First-principles data

In experiments on C4H9CaCl2N3O11 (P-1), the volume is 10.92 Å³/atom (296 K, diffraction). C<sub>4</sub>H<sub>9</sub>CaCl<sub>2</sub>N<sub>3</sub>O<sub>11</sub> [P-1] was studied in r²SCAN+rVV10, where its volume equals 10.2 Å³/atom.